First-principles data

[DFT-LDA] Na2TlPS4 (space group I-42m) (remark: doubtful): electron band mass = 0.88 m₀
[r2SCAN meta-GGA] TiMo3 (space group Fm-3m), +2% biaxial strain in the (111) plane: lattice parameter a = 6.336 angstrom, density = 8.777 g/cm3, mean nearest-neighbour distance = 2.666 angstrom, minimum distance from Ti to its nearest neighbors = 2.668 angstrom, maximum first-shell Ti–neighbour separation r_max = 2.768 angstrom, lattice strain perpendicular to the (111) planes = -2.192 %
[r2SCAN meta-GGA] Ge6SiC (space group P3m1): volume = 19.8 A^3/atom
[WC] TaCu2 (space group Fd-3m), +1.6% biaxial strain in the (110) plane: DOS within ~0.2 eV of E_F = 1.765 states/eV per atom
[DFT (PBEsol)] Fe2CoPt8 (space group C2/m): mean bond length between the Pt site and its 12 nearest neighbours = 2.728 angstrom
[r²SCAN+D3(BJ)] TiMoS2Se2 (space group P3m1), +1.5% uniaxial strain along [11-20]: DOS within ~0.2 eV of E_F = 0.260 states/eV per atom, strain energy per atom = 2.131 meV atom⁻¹, axial stress under uniaxial loading (tensile positive) = 2.231 GPa
[SevenNet-0 (machine-learned potential)] Ba3Cr2O8 (space group R-3m), +1.5% biaxial strain in the (10-10) plane: volume = 16.6 A^3/atom [observed: unstrained Ba3Cr2O8 (R-3m): volume = 15.74 Å³/atom (diffraction)]
[DFT (PBEsol)] B2 RuGa, +0.75% biaxial strain in the (001) plane: calculated bandgap energy = 0.00 eV
[HSE06+D3] C4H8N2O2Se (space group P-1), +1% biaxial strain in the (010) plane, other dimensions held: calculated smallest direct gap = 3.519 eV, ⟨σ_∥⟩ (tension positive) = 0.301 GPa
[HSE06 hybrid DFT] CdGa4P4S (space group R3m): ΔH_f = -0.54 eV atom⁻¹
[HSE06+D3] TlGaSSe (space group P3m1), +2.25% uniaxial strain along [1-100], other dimensions held: mean nearest-neighbour distance = 2.523 angstrom, minimum distance from Se to its nearest neighbors = 2.656 angstrom, maximum first-shell Se–neighbour separation r_max = 2.663 angstrom
[MACE-MPA-0 (machine-learned potential)] Ni3Ir4 (space group I4/mmm) (remark: without LO-TO splitting): highest-frequency Γ mode without LO–TO splitting = 235 cm^-1
[TM] P4Te3 (space group R-3m) (remark: doubtful: it includes the strain energy of another functional's geometry): ΔH_f = 0.21 eV atom⁻¹
[HSE06 hybrid DFT] tetragonal CaTiO3 (space group I4/mcm): calculated smallest direct gap = 3.838 eV [observed: CaTiO3 (orthorhombic perovskite, Pnma): smallest direct gap = 3.5 eV (Gamma-Gamma, approximate)]
[DFT (PBEsol)] CoNiSn6 (space group R-3): volume = 22.2 A^3/atom
[MACE-MPA-0 (machine-learned potential)] ScPbIO6 (space group P312), on the lattice of GaPbIO6: G_H = 39.29 GPa, E_VRH = 105.3 GPa, elastic stiffness constant C11 = 181.9 GPa, elastic stiffness constant C12 = 111.2 GPa, elastic stiffness constant C13 = 68.89 GPa, elastic stiffness constant C33 = 148.6 GPa
[rev-vdW-DF2] ZrPt3Se5Te3 (space group P3m1): volume = 23.2 A^3/atom
[DFT (PBEsol)] Sn8GeC7 (space group P-4): ΔH_f = 0.83 eV atom⁻¹
[vdW-DF-cx] Fe4ZnGaN2 (space group P-6m2): calculated bandgap energy = 0.00 eV
[r2SCAN meta-GGA] C14H12F12I2N2 (space group P-1), at 4 GPa: calculated bandgap energy = 4.04 eV
[r²SCAN+D3(BJ)] BiAs7Te12 (space group Pm): volume = 31.4 A^3/atom
[r2SCAN meta-GGA] HfSnS3Te (space group P3m1) (remark: doubtful: it includes the strain energy of another functional's geometry): ΔH_f = -1.00 eV atom⁻¹
[r2SCAN meta-GGA] Pd2PtGa2 (space group C2): ΔH_f = -0.53 eV atom⁻¹
[r2SCAN meta-GGA] LiAg3HfTe4 (space group P-43m) (remark: without LO-TO splitting): highest-frequency Γ mode without LO–TO splitting = 221 cm^-1
[rVV10] C13H10N4Te5 (space group C2), +0.75% biaxial strain in the (010) plane: calculated bandgap energy = 1.10 eV
[PET-OMat-S (machine-learned potential)] Nb3MoAl2C2 (space group P3m1) (remark: without LO-TO splitting): highest-frequency Γ mode without LO–TO splitting = 630 cm^-1
[DFT (PBEsol)] PbHg4S2Se3 (space group Imm2): volume = 29.3 A^3/atom
[DFT-LDA] AlNiO3 (space group R3c), on the lattice of TiNiO3: net spin moment = 0.19 μ_B/atom
[SevenNet-l3i5 (machine-learned potential)] Co5PdFe2 (space group R3m): G_H = 64.01 GPa, E_VRH = 168.1 GPa, elastic stiffness constant C11 = 260.9 GPa, elastic stiffness constant C12 = 75.94 GPa, elastic stiffness constant C13 = 95.96 GPa, elastic stiffness constant C33 = 298.2 GPa
[RPA@PBEsol] Mn2InGe (space group P4/mmm) (remark: doubtful: it includes the strain energy of another functional's geometry): ΔH_f = 0.09 eV atom⁻¹
[PET-OMat-S (machine-learned potential)] Pb2MgSeTe2 (space group I4/mmm): bulk modulus K = 33 GPa
[rev-vdW-DF2] Ge2BiO3 (space group C2/m): DOS within ~0.4 eV of E_F = 0.218 states/eV per atom